DFT results

1. Cd2HgS2Se (I-4m2): PBEsol bulk modulus 58 GPa
2. BN (P-6m2): rev-vdW-DF2 bulk modulus 138 GPa [observed: BN (zinc blende, F-43m): bulk modulus = 395 GPa (single crystal, 295 K, x-ray diffraction in diamond anvil cell)]
3. TiTaW2 intermetallic (P4/mmm): PET-OMAD-S (machine-learned potential) bulk modulus 206 GPa
4. MoB (molybdenum boride) (P-6m2): PBEsol bulk modulus 275 GPa [observed: MoB (I41/amd): bulk modulus = 311 GPa (powder, angle-dispersive X-ray diffraction in a diamond anvil cell)]
5. rock-salt SrTe (Fm-3m): PBEsol bulk modulus 36 GPa [observed: bulk modulus = 39.5 GPa (powder)]
6. CdO (cadmium oxide) (Fm-3m): PBEsol bulk modulus 146 GPa [observed: bulk modulus = 150 GPa (powder, high-pressure X-ray diffraction)]
7. TaNbC2 (tantalum niobium carbide) (P-3m1): SevenNet-0 (machine-learned potential) bulk modulus 250 GPa
8. In2PAs (I-42d): PBEsol bulk modulus 61 GPa
9. β-NiAl: PBE bulk modulus 159 GPa [observed: bulk modulus = 158 GPa]
10. CdZrO3 (R-3): PET-OMAD-S (machine-learned potential) bulk modulus 145 GPa
11. CdAg (Pm-3m): LAK bulk modulus 60 GPa
12. LaScO3 (P-6m2): PET-OMAD-S (machine-learned potential) bulk modulus 125 GPa